tetragonal Ba4Nb4O11 (P4/mmm, #123) / r2SCAN / cell volume per atom: 14 Å3/atom
Mg3Co4Ge3 (P4/nmm) / r2SCAN / cell volume per atom: 15 Å3/atom
rhombohedral LiYTeSe (R3m, #160) / r²SCAN+rVV10 / cell volume per atom: 26 Å3/atom
rhombohedral Cd6BeCoCr16S32 (R3m, #160) / r2SCAN / cell volume per atom: 19 Å3/atom
Mg4Co6PdAs6 (Im-3m) / r²SCAN+rVV10 / cell volume per atom: 14 Å3/atom
Ni3GeS5 (P-3m1) / r²SCAN+rVV10 / cell volume per atom: 16 Å3/atom
orthorhombic La4NiTi2N7 (Immm, #71) / r2SCAN / cell volume per atom: 15 Å3/atom
pure-silica chabazite (SiO2) / r²SCAN+rVV10 / cell volume per atom: 22 Å3/atom [lab value: SiO2 (P3121): volume 12.58 Å³/atom (diffraction)]